A 2D sheet of Ge1 I1 P1 Sn1 (Pmn2$_{1}$, #31) (1-layer-thick film) was studied in rev-vdW-DF2, where its energy of formation equals -0.26 eV per atom.

The (010) face of Ni3 Pd1 Si4 (P2$_{1}$/m, #11) (6.8 Å thick film) was studied in GGA-PBE, where its density of states within about 0.2 eV of the Fermi level equals 0.365 states/eV per atom.

Within r2SCAN0, scandium orthoaluminate (R3c, #161) is found to have a calculated smallest direct gap of 7.912 eV.

Within rVV10, Zn substituting for Fe (next to 8 Fe) in Fe7Co (Im-3m) (14.3% Zn) is found to have a density of states within about 0.4 eV of the Fermi level of 0.725 states/eV per atom, a spin polarisation near the Fermi level of -20.09 %, a net spin moment of the cell of 16.41 μB and a largest spin moment on one atom of 2.514 μB.

Pb4 S2 Se1 Sn1 Te2 (Imm2, #44) was studied in GGA-PBE, where its volume equals 30.7 Å³ per atom.

D03-type AlV$_{3}$ was studied in MS2, where its volume equals 13.7 Å³ per atom.

Within WC, a 2D sheet of Pb4 S1 Se2 Te1 (Cm, #8) (2 monolayers) (remark: doubtful) is found to have an electron affinity of 3.62 eV.

The (100) face of Al4 As5 Ga1 (Imm2, #44) (6.1 Å thick film) was studied in RPBE, where its ionization potential equals 5.13 eV.

Ag1 As1 Sr1 (P6$_{3}$/mmc, #194) was studied in r²SCAN, where its calculated gap between filled and empty levels equals 0.086 eV.

Within r²SCAN, a neutral vacancy on the Al sublattice in Al1 C1 Hf1 Nb1 (P$\bar{3}$m1, #164) (simulation box of 32 atoms) is found to have a density of states within about 0.4 eV of the Fermi level of 0.417 states/eV per atom.

The (001) surface of tetragonal scheelite BiVO4 (I41/a) (5.8 Å film) was studied in GGA-PBEsol, where its calculated smallest direct gap equals 2.667 eV.

Within rev-vdW-DF2, Ge1 Se4 Sn3 (Pm$\bar{3}$m, #221) is found to have a density of 5.927 g/cm³, a mean distance to the nearest neighbour of 2.965 Å, a lattice constant a of 5.931 Å, a mean distance from Sn to its 6 nearest neighbours of 2.965 Å and a mean distance from Ge to its 6 nearest neighbours of 2.965 Å.

The (010) surface of Pb5SnSe6 (C2/m) (19.3 Å film) was studied in GGA-PBEsol, where its calculated band gap equals 0.00 eV.

The (100) face of C1 Si2 (Imm2, #44) (9.7 Å thick film) was studied in non-SCC DFTB (tight binding), where its surface energy equals 1.62 J/m².

Within r²SCAN, Nb4CN (P21/m) is found to have a volume of 13.9 Å³ per atom.

Within r²SCAN, a sheet of 3R-MoS2 (R3m) (3 layers) (remark: doubtful) is found to have an electron affinity of 4.43 eV. When MoS2 (P63/mmc) is measured, the electron affinity is 4 eV.

Within optB88-vdW, the (001) face of B1 scandium(III) nitride (9.0 Å thick film) (remark: doubtful: it includes the strain energy of another functional's geometry) is found to have a surface energy of 1.55 J/m².

Within rev-vdW-DF2, a sheet of HfTaTe4 (P2/m) (1 layer) is found to have a work function of 4.63 eV.

Within GGA-PBE, α-manganese monotelluride (remark: not the ground state) is found to have a density of states within about 0.4 eV of the Fermi level of 0.760 states/eV per atom, a spin polarisation near the Fermi level of -14.91 % and a largest spin moment on one atom of 3.803 μB. Experimentally, it has an ordered moment of 5 μB (NiAs type, for Mn).

A neutral C vacancy (next to 3 Ge and 1 Si) in GeSiC2 (P63mc) (32-atom cell) was studied in GGA-PBEsol, where its mean outward shift of the defect site's first shell of neighbours equals -0.037 Å and its largest shift of a host atom equals 0.045 Å.

Within GGA-PBEsol, Al2 Cu2 Ni3 Rh1 (Fmm2, #42) is found to have a density of 8.086 g/cm³, a mean distance to the nearest neighbour of 2.508 Å, a lattice constant a of 5.248 Å, a lattice constant b of 7.103 Å, a lattice constant c of 10.14 Å and a mean distance from Ni to its 12 nearest neighbours of 2.553 Å.

Within GGA-PBEsol, the (100) surface of BiTaTe4 (Pmn21) (5.8 Å film) is found to have an electron affinity of 4.46 eV.

Within r²SCAN, Li2Mg (Cmcm) is found to have a volume of 20.7 Å³ per atom.

Within GGA-PBEsol, Mg2InSn (Cmmm) is found to have a density of states within about 0.4 eV of the Fermi level of 0.372 states/eV per atom, a shear modulus (Hill average) of 17.45 GPa, a Young's modulus (Hill average) of 46.81 GPa, a highest zone-centre vibration of the computed cell of 227.1 cm⁻¹ and an energy of mixing from In3Sn and Mg3Sn in the Cmmm structure of -80.54 meV/atom.

Within DFT-LDA, the (11-20) surface of Li5Cl3Br2 (R-3m) (3.6 Å film) is found to have a mean distance to the nearest neighbour of 2.296 Å, a distance between the film's outermost nuclei of 2.284 Å and a shortest distance between two atoms of 2.260 Å.

Within GGA-PBEsol, the (001) face of orthorhombic barium difluoride (16.0 Å thick film) is found to have a calculated band gap of 5.94 eV. Measurements on bulk BaF2 (Fm-3m) find a band gap of 10.5 eV.

Within r²SCAN, a Ba-on-K substitution in K1 Mg1 P1 (P4/nmm, #129) (sublattice concentration 1/8) (remark: doubtful) is found to have a net spin moment of the cell of 0.000 μB and a largest spin moment on one atom of 0.000 μB.

A sheet of γ-InSe (R3m) (1 layer) was studied in DFT-LDA, where its ionization potential equals 6.11 eV.

Within MACE-MPA-0 (machine-learned potential), a neutral O vacancy in rutile GeO2 (P42/mnm) (24-atom cell, O-rich) is found to have a defect formation energy of 4.46 eV.

Within GGA-PBEsol, the (110) face of zinc-blende copper monochloride (9.4 Å thick film) is found to have an electron affinity of 4.19 eV.

Within GGA-PBEsol, Ga1 In1 O6 Sc2 (P$\bar{3}$m1, #164) is found to have a calculated smallest direct gap of 2.122 eV.

Within r²SCAN, FeTi (Pm-3m) is found to have a density of states within about 0.4 eV of the Fermi level of 0.260 states/eV per atom, a shear modulus (Hill average) of 113.5 GPa, a Young's modulus (Hill average) of 287.5 GPa, an elastic constant C11 of 420.6 GPa, an elastic constant C12 of 97.25 GPa and an elastic constant C44 of 89.29 GPa. As measured, it has a C11 of 310 GPa (B2 (CsCl type), ultrasonic resonance and velocity), a C12 of 86 GPa (B2 (CsCl type), ultrasonic resonance and velocity) and a C44 of 74.9 GPa (B2 (CsCl type), ultrasonic resonance and velocity).